{"compound": "Ag5Ni3", "space_group": "Amm2", "method": "PET-OMat-S (machine-learned potential)", "bulk modulus [GPa]": 112}
{"compound": "monoclinic BaCa₄Te₃Se₂", "space_group": "#8", "system": "+2.4% biaxial strain in (010), no Poisson relaxation", "method": "DFT-HSE06", "calculated smallest direct gap [eV]": 2.808, "hole mass (harmonic mean over directions) [m_e]": 0.398, "energy relative to the unstrained cell [meV/atom]": 10.30, "mean in-plane stress, positive in tension [GPa]": 2.033}
{"compound": "monoclinic La₃AsOS₂", "space_group": "#12", "method": "MACE-MPA-0+D3(BJ) (machine-learned potential)", "lowest optical phonon at the zone centre (negative if imaginary) [cm⁻¹]": 58.19}
{"compound": "tetragonal Ba₃AlO₄F", "space_group": "#140", "method": "SevenNet-l3i5 (machine-learned potential)", "volume [Å³/atom]": 17.4}
{"compound": "monoclinic C₂H₆Cd", "space_group": "#14", "method": "r2SCAN+D3(BJ)", "volume [Å³/atom]": 10.0, "measured": "volume 11.16 Å³/atom (150 K, diffraction)"}
{"compound": "tetragonal Ti₂Co₅NiAl₄", "space_group": "#139", "method": "PET-OMat-S (machine-learned potential)", "remark": "without LO-TO splitting", "highest zone-center phonon frequency [cm-1]": 357}
{"compound": "tetragonal BaAgAl₆", "space_group": "#123", "method": "DFT-r2SCAN", "volume [Å³/atom]": 21.5}
{"compound": "rhombohedral MgTi₃Fe₄", "space_group": "#166", "method": "PBEsol+DMFT", "largest lasting moment of a d shell in the paramagnet [μB]": 0.555, "largest instantaneous moment of a d shell [μB]": 1.820, "mass enhancement of the quasiparticles": 1.618}
{"compound": "tetragonal Ir₈Li₃ZnGe₄", "space_group": "#139", "method": "LDA (VWN)", "density of states within about 0.4 eV of the Fermi level [states/eV per atom]": 0.244}
{"compound": "rhombohedral Te (tellurium)", "space_group": "#148", "system": "at 0.5 GPa", "method": "sX-LDA", "calculated smallest direct gap [eV]": 1.016, "measured": "Te (P3121) at ambient pressure: band gap 0.33 eV (0 K)"}
{"compound": "monoclinic In₂Si₂O₇ (indium pyrosilicate)", "space_group": "#11", "method": "r2SCAN+D4", "mean electron effective mass [m_e]": 0.35}
{"compound": "rhombohedral Ni₃In₂Se₂", "space_group": "#166", "method": "DFT-r2SCAN", "formation energy [eV/atom]": -0.37}
{"compound": "tetragonal UFe₂Ge₂", "space_group": "#139", "method": "BEEF-vdW", "remark": "doubtful: the cell isn't fully relaxed", "volume [Å³/atom]": 15.9}
{"compound": "orthorhombic WMo", "space_group": "#35", "method": "WC", "density of states within about 0.2 eV of the Fermi level [states/eV per atom]": 0.569}
{"compound": "rhombohedral YAlCO", "space_group": "#166", "method": "B1WC", "calculated band gap [eV]": 1.39}
{"compound": "rhombohedral SnAu", "space_group": "#166", "method": "DFT-PBEsol", "density [g/cm³]": 11.77, "mean distance to the nearest neighbour [Å]": 2.833, "lattice constant a [Å]": 3.754, "lattice constant c [Å]": 10.95, "measured": "SnAu (P63/mmc): density 11.833 g/cm³ (287.8 K, specific gravity of alloy at this composition)"}
{"compound": "tetragonal WNi₈", "space_group": "#139", "method": "DFT-r2SCAN", "volume [Å³/atom]": 10.9}
{"compound": "trigonal Cu₂HfP₂", "space_group": "#164", "system": "ε_biax = -0.5% in the (0001) plane", "method": "optB88-vdW", "volume [Å³/atom]": 15.4}
{"compound": "Zr3Fe2Cu", "space_group": "P4/mmm", "method": "MACE-MPA-0 (machine-learned potential)", "shear modulus (Hill average) [GPa]": 38.33, "Young's modulus (Hill average) [GPa]": 103.9, "elastic constant C11 [GPa]": 186.8, "elastic constant C12 [GPa]": 70.29, "elastic constant C13 [GPa]": 96.26, "elastic constant C33 [GPa]": 175.9}
{"compound": "trigonal Co₃PtNi₂", "space_group": "#156", "method": "DFT-PBEsol", "volume [Å³/atom]": 11.5}
{"compound": "Cd2Sn2HgTe5", "space_group": "Cm", "method": "PET-OMAD-S (machine-learned potential)", "bulk modulus [GPa]": 51}
{"compound": "trigonal NbW₃Se₅Te₃", "space_group": "#156", "system": "uniaxial ε_[0001] = +3%, ε⊥ = 0", "method": "DFT-HSE06", "density of states within about 0.4 eV of the Fermi level [states/eV per atom]": 0.207}
{"compound": "Cu2As2O7", "space_group": "C2/m", "method": "DFT-PBEsol", "net magnetic moment [μB/atom]": 0.16}
{"compound": "orthorhombic Cr₅Co₃", "space_group": "#65", "method": "MACE-MPA-0 (machine-learned potential)", "volume [Å³/atom]": 11.1}
{"compound": "monoclinic CsAlS₂", "space_group": "#15", "system": "-1.5% [010] uniaxial strain", "method": "HLE17", "mean electron effective mass [m_e]": 0.40}
{"compound": "rhombohedral V₄Mn₃", "space_group": "#166", "method": "MACE-MPA-0 (machine-learned potential)", "lowest optical phonon at the zone centre (negative if imaginary) [cm⁻¹]": 178.0}
{"compound": "rhombohedral NiCd₆", "space_group": "#166", "method": "DFT-r2SCAN", "density [g/cm³]": 9.007, "mean distance to the nearest neighbour [Å]": 2.798, "lattice constant a [Å]": 4.748, "lattice constant c [Å]": 20.77, "mean distance from the Cd site to its first shell of neighbours [Å]": 3.083}
{"compound": "monoclinic Co₃AgCu₄", "space_group": "#8", "system": "strained +1.12% in shear between [100] and [010]", "method": "DFT-HSE06", "calculated band gap [eV]": 0.00}
{"compound": "orthorhombic In₂Ga₂PAs₃", "space_group": "#35", "system": "P1-type order, 67% pairs of dissimilar atoms", "method": "DFT-PBEsol", "energy relative to the Cmm2 order [meV/atom]": -0.001}
{"compound": "hexagonal CaAuAs", "space_group": "#187", "method": "DFT-HSE06", "volume [Å³/atom]": 22.9}
{"compound": "tetragonal IrNiSi", "space_group": "#129", "method": "rMS-RPBEl", "density of states within about 0.2 eV of the Fermi level [states/eV per atom]": 0.792}
{"compound": "trigonal Mg₂BeCd₃Te₆", "space_group": "#156", "system": "ε_biax = -0.5% in the (0001) plane", "method": "DFT (LDA)", "calculated smallest direct gap [eV]": 0.911}